Computed values

When Zr3Si3N8 [C2, No. 5] is calculated with DFT (PBEsol), the hole mass (harmonic mean over directions) is 1.387 m_e. We ran r2SCAN meta-GGA on neutral V_{C} (site 1 of 3) in Ti8C5 [R-3m, No. 166] (26-atom cell) and found that its density of states within about 0.4 eV of the Fermi level is 0.563 states/eV per atom. We ran DFT (PBEsol) on the (010) surface of HfZrIn2 [P21/m] (10.2 Å film) and found that its mean distance to the nearest neighbour is 2.894 Å, its distance between the film's outermost nuclei is 8.671 Å and its shortest distance between two atoms is 2.752 Å. We ran DFT (PBE) on Bi_{Cr} in BaCrO2 [P4/mmm, No. 123] (1 in 8) and found that its lattice constant a is 4.123 Å, its lattice constant c is 3.857 Å, its mean distance from the doped site to its 4 nearest neighbours is 2.264 Å and its change in volume per atom is 4.104 %. When neutral V_{As} (next to 3 Al and 1 In) in In2AlAs3 [P3m1, No. 156] (24-atom cell) is calculated with r2SCAN meta-GGA, the mean outward shift of the defect site's first shell of neighbours is -0.122 Å and the largest shift of a host atom is 0.859 Å. We ran r²SCAN+D3(BJ) on Sn7Si [P-43m, No. 215] and found that its density of states within about 0.4 eV of the Fermi level is 0.058 states/eV per atom. We ran DFT (PBEsol) on CrB-type calcium monosilicide and found that its volume is 23.1 Å³ per atom. Measurements on it find a volume of 24.22 Å³/atom (diffraction). We ran DFT (PBE) on the (10-10) surface plane of wurtzite zinc selenide [P63mc, No. 186] (13.8 Å film) and found that its electron affinity is 3.93 eV. As measured, ZnSe (F-43m) has an electron affinity of 4.09 eV (300 K).